First-principles data

| Compound | Symmetry | Method | Remark | Volume [Å³ per atom] | measured |
|---|---|---|---|---|---|
| Sc3Te4 | #12 | PET-MAD-S 1.6 (machine-learned potential) | - | 29.1 | - |
| AlGaN2 | #29 | r2SCAN | - | 10.9 | - |
| InCsBr2 | #15 | MACE-MPA-0 (machine-learned potential) | doubtful: it relaxed to a cell whose proportions differ from the given one's by over 8% | 46.9 | - |
| NbRuN | P4/nmm | GAM | - | 12.1 | - |
| Sn3AuLi2Sr3 | #155 | PET-OMAD-S (machine-learned potential) | - | 26.5 | - |
| IrLu4La2Te2 | #38 | HSE06 | - | 28.1 | - |
| NiZrHf2 | #123 | r2SCAN+rVV10 | - | 18.8 | - |
| BaAuIn2Ge | I4mm | r2SCAN | - | 25.9 | - |
| SnPb2CaTe2S2 | #10 | r2SCAN | - | 29.9 | - |
| SnGaRh2Ta8 | #89 | PBEsol | - | 17.3 | - |
| HgZn2S3 | #36 | HSE06 | - | 21.7 | - |
| Cd3MgTe2Se2 | #35 | r2SCAN | - | 31.4 | - |
| La2Cu2O5 | C2/m | r2SCAN | - | 14.0 | La2Cu2O5 (Pbam): volume 12.52 Å³/atom (296 K, diffraction) |
| CuAl2-type In2Cu | - | HSE06 | - | 20.0 | - |
| ScLuLa2O6 | #187 | r2SCAN | - | 15.6 | - |
| NiCo5Ru | #160 | r2SCAN | - | 11.4 | - |
| Ni2AuAgPb4 | P2/m | r2SCAN | - | 21.7 | - |
| Cu2MgGeS3Se | #8 | r2SCAN | - | 20.0 | - |
| rosiaite-type MnSb2O6 | - | PBEsol | - | 12.1 | volume 12.16 Å³/atom (298 K, diffraction) |
| Au2RhIr3La4 | #8 | r2SCAN | - | 23.5 | - |
| SnAuSb | #198 | PBEsol | - | 24.3 | - |
| InAg2BSe4 | #82 | SCAN+rVV10 | - | 23.0 | - |
| AlLuH4F2 | #139 | PBEsol | - | 13.9 | - |
| double perovskite WNiCa2O6 | - | r2SCAN | - | 11.4 | volume 11.50 Å³/atom (diffraction) |
| Al3NiCo4 | #160 | PET-OMat-S (machine-learned potential) | - | 12.2 | - |
| NbTa3S8 | #160 | rev-vdW-DF2 | - | 19.4 | - |
| In2Al3P4Sb | Cm | r2SCAN | - | 24.0 | - |
| In3Sr2Ba | #123 | r2SCAN | - | 35.1 | - |
| CsAu2P | Cmcm | PBEsol | - | 30.9 | - |
| Be4SbAsN6 | #8 | r2SCAN | - | 9.2 | - |
| Ag3Pt | #166 | r2SCAN | - | 16.5 | - |
| ZrTa5NiGe2 | Amm2 | PBEsol | - | 16.6 | - |